Computed values

- Mg2ZnO3 [P-6m2], +1% biaxial strain in the (0001) plane: r²SCAN volume per atom 11.2 Å³ per atom
- CuSn2ZnO4 [P4mm]: PBE+D3(BJ) volume per atom 14.5 Å³ per atom
- Cr7Ag6O14 [R-3]: PBE+U volume per atom 12.0 Å³ per atom
- rosiaite (PbSb2O6), +0.8% biaxial strain in the (10-10) plane: rev-vdW-DF2 volume per atom 15.7 Å³ per atom; vs measured: unstrained PbSb2O6 (P-31m): volume = 14.49 Å³/atom (diffraction)
- ZnMg3O4 [#123]: PBE volume per atom 9.9 Å³ per atom
- Ga2InAg3C3 [#189]: PET-MAD-S 1.6 (machine-learned potential) volume per atom 16.1 Å³ per atom
- SiSn [#8], -1% biaxial strain in the (001) plane: MACE-MPA-0+D3(BJ) (machine-learned potential) volume per atom 26.2 Å³ per atom
- Al3Ga3Cd2 [#115]: PBEsol volume per atom 18.4 Å³ per atom
- GaAl2B2N5 [Cm], -2% uniaxial strain along [001]: PBEsol volume per atom 8.6 Å³ per atom
- MnAs2O6 [P-31m]: PBE volume per atom 10.9 Å³ per atom
- HfSi7C8 [#160]: PBE volume per atom 11.2 Å³ per atom
- Ti2NbHfO8 [#35], -1% uniaxial strain along [100]: PBEsol volume per atom 11.1 Å³ per atom
- BiSb3Se2Te4 [#160], -4.5% biaxial strain in the (0001) plane: PBE+D3(BJ) volume per atom 28.8 Å³ per atom
- C15 Al2Sc, at 10 GPa: r²SCAN volume per atom 16.5 Å³ per atom
- AuNi3In4 [P3m1]: PBEsol volume per atom 17.6 Å³ per atom
- AlGaIn3P5 [#44]: PBEsol volume per atom 23.2 Å³ per atom
- Sc2O2Se [#139], at 10 GPa: rev-vdW-DF2 volume per atom 13.6 Å³ per atom
- NbZrPbSnO6 [#44], -1.5% uniaxial strain along [100]: SevenNet-l3i5 (machine-learned potential) volume per atom 14.6 Å³ per atom
- Al2PAs [#156]: PET-OMAD-S (machine-learned potential) volume per atom 21.6 Å³ per atom
- ReTiS2Te2 [#187]: optB88-vdW volume per atom 23.0 Å³ per atom
- TeI2 [#136], at 1 GPa: SevenNet-0+D3(BJ) (machine-learned potential) (remark: doubtful: it relaxed to a cell whose proportions differ from the given one's by over 8%) volume per atom 38.7 Å³ per atom
- NiPtCo2Fe4 [#12], +1% biaxial strain in the (001) plane: PBE volume per atom 12.2 Å³ per atom
- SnZnMn6C2 [#123], +1.2% uniaxial strain along [100]: PBEsol volume per atom 11.2 Å³ per atom
- NiCuRu2 [#47], +1.5% biaxial strain in the (001) plane: PBE volume per atom 12.9 Å³ per atom
- ZrCu [#8]: MEAM (force field) volume per atom 17.3 Å³ per atom
- AlCl3 [C2/m], +2.4% biaxial strain in the (001) plane: r2SCAN+D3(BJ)-ATM volume per atom 23.3 Å³ per atom; vs measured: unstrained AlCl3 (C2/m): volume = 22.09 Å³/atom (diffraction)
- In2NP [P3m1]: PBE+D3(BJ) volume per atom 20.3 Å³ per atom
- InSc3N4 [#166], at 10 GPa: PET-OMAD-S (machine-learned potential) volume per atom 11.0 Å³ per atom
- Zr2Ba2N3F3 [#99], -1% biaxial strain in the (001) plane: PBE volume per atom 17.4 Å³ per atom
- SiGe [#51], +3% biaxial strain in the (010) plane: Tersoff (force field) volume per atom 22.2 Å³ per atom
- Nb2AsP [#44], +1.5% uniaxial strain along [010]: PBEsol volume per atom 16.4 Å³ per atom
- AlGaIn2O6 [#146], at 2.5 GPa: PBE volume per atom 10.8 Å³ per atom